Calculated properties

[DFT-HSE06] NbMoCo (No. 8), P = 5 GPa: average volume per atom = 14.2 Å3/atom
[vdW-DF] KAuCdS2 (No. 13), uniaxially strained by +0.5% along [100]: electron band mass = 0.45 m₀
[TASK] RbVBr6 (No. 216), lattice parameters set to CsVBr6 values: theoretical energy band gap = 0.84 eV
[EAM (force field)] Ag8Fe (No. 139) (remark: not the ground state): lowest Γ-point phonon frequency excluding acoustic modes (imaginary reported as negative) = 88.53 1/cm
[rev-vdW-DF2] TeAsI (No. 11): average volume per atom = 32.6 Å3/atom
[SevenNet-0 (machine-learned potential)] TaNb5Mo6 (No. 71), biaxially strained by -1.5% in the (100) plane: average volume per atom = 16.9 Å3/atom
[DFT-PBEsol] ordered VTe0.75Se1.25 (No. 6): electronic density of states near the Fermi level (within about 0.4 eV) = 0.736 states/eV per atom
[DFT-HSE06] CaAg6Pb2 (No. 123) (remark: doubtful: the k-mesh, or the interpolation on it, may be too coarse): electronic density of states near the Fermi level (within about 0.2 eV) = 0.309 states/eV per atom
[PET-OMat-S (machine-learned potential)] CoPtPd2 (I-4m2): lowest Γ-point phonon frequency excluding acoustic modes (imaginary reported as negative) = 115.0 1/cm
[DFT (LDA)] Nb5MoPt4 (No. 123): electronic density of states near the Fermi level (within about 0.2 eV) = 1.029 states/eV per atom
[vdW-DF3-opt2] rock-salt LaN (No. 225), P = 3 GPa: average volume per atom = 17.9 Å3/atom [expt.: LaN (Fm-3m) at ambient pressure: volume 18.62 Å³/atom (diffraction)]
[DFT-HSE06] SrMnZnAs (P4/nmm) (remark: doubtful): formation energy = -0.51 eV per atom
[MS-B86bl] Zr2Al3 (No. 43): electronic density of states near the Fermi level (within about 0.2 eV) = 0.539 states/eV per atom
[DD-r²SCANH] SrTeWO6 (No. 143): theoretical energy band gap = 5.01 eV
[PBEsol+DMFT] Cr2VNb2N5 (P1), Cm order: maximum long-time d-shell magnetic moment in the paramagnetic phase = 2.678 Bohr magnetons, largest instantaneous d-shell magnetic moment = 2.935 Bohr magnetons
[PET-MAD-S 1.6 (machine-learned potential)] Ge4SPoTe2 (No. 42), biaxially strained by +0.8% in the (001) plane: strain energy = 0.815 meV/atom, half-trace of the in-plane stress tensor (compression negative) = 0.610 GPa
[DFT-r2SCAN] CoCu5 (No. 65), P = 5 GPa: electronic density of states near the Fermi level (within about 0.2 eV) = 0.343 states/eV per atom, spin polarisation near the Fermi level = -17.25 %, highest spin magnetic moment among all atomic sites = 1.817 Bohr magnetons
[DFT-PBEsol] Ca2MnS3 (No. 12), P = 4 GPa (remark: doubtful): hole eff. mass (directional harmonic avg.) = 0.929 m₀
[GFN1-xTB (tight binding)] Ga4P3As (I-42m): average volume per atom = 22.8 Å3/atom
[DFT (LDA)] ZnSc2O (No. 166): electronic density of states near the Fermi level (within about 0.2 eV) = 0.594 states/eV per atom, Fermi velocity averaged over the Fermi surface = 3.125 10⁵ m/s, isotropic shear modulus μ (Hill approximation) = 64.19 GPa, polycrystalline Young's modulus (Hill) = 163.2 GPa, second-order elastic constant C11 = 225.7 GPa, second-order elastic constant C12 = 56.10 GPa
[DFT-PBEsol] Ti2Ta2N3 (I4/mmm): formation energy = -1.50 eV per atom
[DFT-HSE06] Y2Sc3GaN6 (No. 6): average volume per atom = 12.1 Å3/atom
[PET-OMAD-S (machine-learned potential)] PdCuSn4 (No. 123): B0 = 79 GPa
[HSE12s] CoRuAgCu (No. 25) (remark: doubtful: it relaxed to a cell whose proportions differ from the given one's by over 8%): total magnetic moment per atom = 1.12 Bohr magnetons per atom